Computed values

## trigonal PtSeTe (#156)
DFT (PBEsol) results
atomic volume: 21.9 A^3/atom

## In3Ga5Sb8 (Pm), neutral Sb vacancy (site 6 of 8), 32-atom cell
HSE06 hybrid DFT results
remark: doubtful
total spin moment ms of the cell: 1 μB

## bcc potassium, (110) surface, 3.7 Å film
r2SCAN meta-GGA results
calculated electronic band gap: 0.00 eV
experiment: bulk K (Im-3m): band gap = 0 eV (a metal, no gap)

## rhombohedral Sc2InAl2N5 (#160), Co_Al center (site 2 of 2), 1 in 8
DFT-LDA results
substitution energy: 3.14 eV

## awaruite (Ni3Fe)
DFT (PBEsol) results
atomic volume: 10.6 A^3/atom
experiment: volume = 11.14 Å³/atom (diffraction)

## Na2ZnSe2 (Ibam), N substituting for Se, 12.5% N
DFT (PBE) results
calculated maximum bandgap in the neighbourhood of the Fermi energy: 1.074 eV
calculated HOMO-LUMO energy gap ΔEHL: 0.377 eV
experiment: undoped Na2ZnSe2 (Ibam): band gap = 2.9 eV (powder, diffuse reflectance)

## CSi9 (I-4m2), neutral C vacancy, 50-atom cell
r2SCAN meta-GGA results
electronic DOS in a window of about ±0.4 eV centered on the Fermi energy: 0.128 states/eV per atom

## LaYRh6B2 (P4/mmm), Ir substituting for Rh (site 3 of 3), 16.7% Ir
DFT-LDA results
remark: doubtful
electronic DOS in a window of about ±0.4 eV centered on the Fermi energy: 0.514 states/eV per atom

## trigonal TiMoSSe3 (#156), P_Se center (site 1 of 3), 1 in 12
PBE+D3(BJ) results
electronic DOS in a window of about ±0.4 eV centered on the Fermi energy: 0.298 states/eV per atom

## rutile-type silica, (110) surface, 14.8 Å film
r2SCAN meta-GGA results
surface energy γ: 1.46 J/m2
experiment: SiO2 (phase not stated): mean surface energy = 0.287 J/m²

## Mg2ZnSi3N6 (Cm), (010) surface, 4.6 Å film
HSE06@PBE results
E_vac − E_VBM: 5.96 eV

## Ga2ScN3 (P63mc), C substituting for N (next to 3 Ga and 1 Sc), 1 in 24
DFT (PBE) results
substitution energy: 3.25 eV

## trigonal InGaSe2 (#156), nanosheet, 3 layers
r2SCAN meta-GGA results
remark: doubtful
E_vac − E_CBM: 4.33 eV

## GeSb2SeTe3, Cl substituting for Te (next to 3 Sb) in a sheet, 1 in 12
DFT (PBEsol) results
cell parameter a: 4.142 angstrom
distance between the outermost atomic planes: 10.65 angstrom
⟨d⟩ from the doped site to its 3 NNs: 2.879 angstrom
per-atom area change ΔA/A0: 0.015 %

## ZrSn3O8 (I-42m)
DFT (PBE) results
volumetric mass density: 6.713 g/cc
nearest-neighbor distance averaged over all atoms: 2.037 angstrom
cell parameter a: 5.100 angstrom
lattice constant c: 10.94 angstrom
average nearest-neighbor distance around Sn (CN = 4): 2.038 angstrom
average nearest-neighbor distance around Zr (CN = 4): 2.103 angstrom

## monoclinic VSnSe4 (#12), nanosheet, 1 layer
PBE+D3(BJ) results
remark: doubtful
electron spin polarization in an energy window around EF: 65.28 %

## rhombohedral InGaAsSb (#160), (11-20) surface, 6.6 Å film
DFT-LDA results
calculated min. direct gap: 0.444 eV

## trigonal In2GaP2Bi (#156), Ge_Bi center, 1 in 4
LAK results
remark: doubtful: it includes the strain energy of another functional's geometry
substitution energy: -0.15 eV

## α-Sr2VO4 (#139), (001) surface, 6.3 Å film
DFT (PBE) results
calculated electronic band gap: 0.00 eV
experiment: Sr2VO4 (I4/mmm): band gap = 0.2 eV (film, optical conductivity)

## SbBiSeTe2 (R3m)
HSE06@PBE results
remark: doubtful: the gap is so narrow that the bands may be crossed or inverted
calculated min. direct gap: 0.042 eV

## monoclinic Co2GeSi (#4), (100) surface, 8.9 Å film
DFT (PBE) results
electron work function: 4.49 eV

## tetragonal Ti2HfCN2 (#139), (110) surface, 4.4 Å film
PET-OMAD-S (machine-learned potential) results
surface energy γ: 1.49 J/m2

## FeNiSi4 (R-3m), (11-20) surface, 7.6 Å film
DFT-LDA results
remark: doubtful
calculated electronic band gap: 0.00 eV

## orthorhombic InAl2P3 (#44), (100) surface, 5.9 Å film
r2SCAN meta-GGA results
E_vac − E_VBM: 5.70 eV